Calculated properties

According to PET-MAD-S 1.6 (machine-learned potential), Ga2AlAs3 [I-4m2] (+0.75% uniaxial strain along [100]) has a mean atomic volume of 23.0 Å3/atom.
According to DFT (LDA), half-Heusler MgAuSn has a mean atomic volume of 21.4 Å3/atom. In the lab, it shows a volume of 21.95 Å³/atom (diffraction).
According to DFT-PBEsol, TiTaCN [P4/mmm, #123] has a mean atomic volume of 10.2 Å3/atom.
According to DFT-PBEsol, LaPt2B2C [I4/mmm, #139] has a mean atomic volume of 13.2 Å3/atom.
According to DFT-PBEsol, cubic Cs2AgSbCl6 has a mean atomic volume of 29.5 Å3/atom. In the lab, it shows a volume of 30.32 Å³/atom (213 K, diffraction).
According to PET-OMAD-S (machine-learned potential), Pb4TeSe3 [Pm-3m, #221] has a mean atomic volume of 29.8 Å3/atom.
According to DFT-PBE, rock-salt SnSe [Fm-3m, #225] has a mean atomic volume of 27.7 Å3/atom. In the lab, it shows a volume of 27.27 Å³/atom (diffraction).
At the DFT-PBEsol level, Na3As [P6_3/mmc, #194] shows a mean atomic volume of 24.7 Å3/atom. In the lab, Na3As (P63/mmc) shows a volume of 25.17 Å³/atom (diffraction).
At the DFT-PBEsol level, Mo shows a mean atomic volume of 15.4 Å3/atom. When it is measured, the volume is 15.58 Å³/atom (diffraction).
According to PET-OMat-S (machine-learned potential), Pd (-2% (001) biaxial strain) has a mean atomic volume of 15.2 Å3/atom. Experiment gives unstrained Pd (Fm-3m) a volume of 14.75 Å³/atom (diffraction).
According to DFT-PBEsol, rutile-type IrO2 (-2.4% (001) biaxial strain) has a mean atomic volume of 10.2 Å3/atom. In experiments on unstrained IrO2 (P42/mnm), the volume is 10.68 Å³/atom (diffraction).
According to DFT (LDA), CuAu-ordered GaAlN2 has a mean atomic volume of 10.6 Å3/atom.